First-principles data

PW91 run on Ni₃PdCo₃Fe (P-4m2, #115), uniaxial strain ∥ [001]: -2.4% finished: magnetic moment per atom = 1.21 Bohr magnetons per atom
GGA-PBE run on MnInO₃ (Pnma, #62) finished: magnetic moment per atom = 0.80 Bohr magnetons per atom
vdW-DF-cx run on shandite-type Sn₂Co₃S₂, spins antiparallel between neighbouring (0001) planes (remark: doubtful: the smearing may have much effect on the result) finished: magnetic moment per atom = 0.00 Bohr magnetons per atom; vs experiment: Sn2Co3S2 (shandite, R-3m): saturation moment per atom = 0.1329 μB (magnetometry)
r²SCAN run on VTiSr₂Te₆ (P-3m1, #164) finished: magnetic moment per atom = 0.16 Bohr magnetons per atom
DFT-LDA run on MnSrSO₂ (P4/mmm, #123) finished: magnetic moment per atom = 0.00 Bohr magnetons per atom
rVV10 run on VWS₂Te₂ (P3m1, #156) finished: magnetic moment per atom = 0.13 Bohr magnetons per atom
r²SCAN run on CrBi₂MgO₆ (R3, #146) finished: magnetic moment per atom = 0.20 Bohr magnetons per atom
revPBE run on FeZnO2 (C2/m) (remark: not the ground state) finished: magnetic moment per atom = 0.00 Bohr magnetons per atom
rev-vdW-DF2 run on Zr₂VSe₆ (P-3m1, #164) finished: magnetic moment per atom = 0.12 Bohr magnetons per atom
r²SCAN run on MnSe (P63/mmc) (remark: not the ground state) finished: magnetic moment per atom = 2.22 Bohr magnetons per atom
PBE+U run on Mn₂Sr₃SbO₈ (Pmm2, #25) finished: magnetic moment per atom = 0.50 Bohr magnetons per atom
GGA-PBEsol run on Fe (Im-3m, #229), (001) biaxial strain, ε∥ = +1.6%, ε⊥ = 0 finished: magnetic moment per atom = 2.08 Bohr magnetons per atom; vs experiment: unstrained Fe (Im-3m): saturation moment per atom = 2.22 μB (ground state)
r²SCAN run on CuAg₂Co (P2/m, #10), biaxially strained by +1.6% in the (010) plane (remark: doubtful: the cells may be in different spin or electronic states, so their differences needn't come from the stated change) finished: magnetic moment per atom = 0.49 Bohr magnetons per atom
GGA-PBEsol run on MnNi (Amm2, #38), 15 GPa finished: magnetic moment per atom = 0.00 Bohr magnetons per atom
GGA-PBE run on ZnPdMn₂ (P4/mmm, #123) (remark: not the ground state) finished: magnetic moment per atom = 1.95 Bohr magnetons per atom
GGA-PBE run on V₂SrAs₂ (P-3m1, #164), using the SrMn₂As₂ cell parameters finished: magnetic moment per atom = 0.00 Bohr magnetons per atom
vdW-DF run on β-V₂Mn₂O₇ finished: magnetic moment per atom = 0.91 Bohr magnetons per atom
HSE run on MnF₂ (P4₂/mnm, #136), using the NiF₂ cell parameters finished: magnetic moment per atom = 0.00 Bohr magnetons per atom
rVV10 run on Li₄Fe₄As₃Bi (P4mm, #99), ferromagnetically ordered finished: magnetic moment per atom = 0.11 Bohr magnetons per atom
PBE+U run on NiSrF₄ (Cmc2₁, #36) finished: magnetic moment per atom = 0.00 Bohr magnetons per atom
GGA-PBE run on Al₂CuCo (P4/mmm, #123) finished: magnetic moment per atom = 0.12 Bohr magnetons per atom
GGA-PBEsol run on VNbSe₅ (Cm, #8) finished: magnetic moment per atom = 0.11 Bohr magnetons per atom
PBE+U run on NiAg₄F₇ (F-43m, #216) finished: magnetic moment per atom = 0.08 Bohr magnetons per atom
PW91 run on PtCu₄Co₃ (P3m1, #156) finished: magnetic moment per atom = 0.60 Bohr magnetons per atom
PBE+U run on VWCa₂O₆ (P2₁/c, #14) finished: magnetic moment per atom = 0.00 Bohr magnetons per atom
r²SCAN run on Na2Co2O3 (P21/c) finished: magnetic moment per atom = 0.00 Bohr magnetons per atom
GGA-PBE run on NbCrHfN₃ (I4mm, #107) finished: magnetic moment per atom = 0.37 Bohr magnetons per atom
GGA-PBE run on NiCr₅Te₆ (P-3m1, #164) finished: magnetic moment per atom = 1.47 Bohr magnetons per atom
GGA-PBEsol run on Ho₃LaN₄ (Pm-3m, #221), using the YHo₃N₄ cell parameters finished: magnetic moment per atom = 1.50 Bohr magnetons per atom
PBE+U run on InNiK₂F₇ (Ima2, #46) finished: magnetic moment per atom = 0.00 Bohr magnetons per atom
GGA-PBE run on Al₄Zn₆Co₃ (P6₃/mmc, #194) finished: magnetic moment per atom = 0.00 Bohr magnetons per atom
GGA-PBEsol run on Sn₂FeMn₅ (Amm2, #38), using the Mn₅FeGe₂ cell parameters finished: magnetic moment per atom = 1.12 Bohr magnetons per atom